First-principles data

At the r2SCAN meta-GGA level, Cu2O (Fd-3m) shows a volume of 24.5 Å³/atom. Measurements on Cu2O (Pn-3m) find a volume of 12.97 Å³/atom (diffraction). At the r2SCAN meta-GGA level, Si2C5 (Pna21) shows a shear modulus of 41 GPa and a Young's modulus of 97 GPa. According to G₀W₀@r2SCAN, BaSrTi2O6 (P4/mmm) has a computed excess of the least direct gap over the band gap by G0W0, before the exciton of 0.22 eV. According to r2SCAN+U, TiW18O38 (P3) has a formation energy of -1.97 eV/atom. At the r2SCAN+U level, VWO4 (C2/m) shows a shear modulus of 58 GPa and a Young's modulus of 156 GPa. At the r2SCAN meta-GGA level, BaCaMgWN4 (P21/c) shows a density of 5.91 g/cm³, an energy above competing phases of 39 meV/atom and a cohesive energy of 5.26 eV/atom. According to r2SCAN+rVV10, from the Fermi surface, Bi17As2 (C2/m) has a mean plasma frequency of 2.86 eV. At the DD-RSH-CAM with spin-orbit coupling level, Sr2AuScO4 (I4/mcm) shows a computed band gap of 3.96 eV.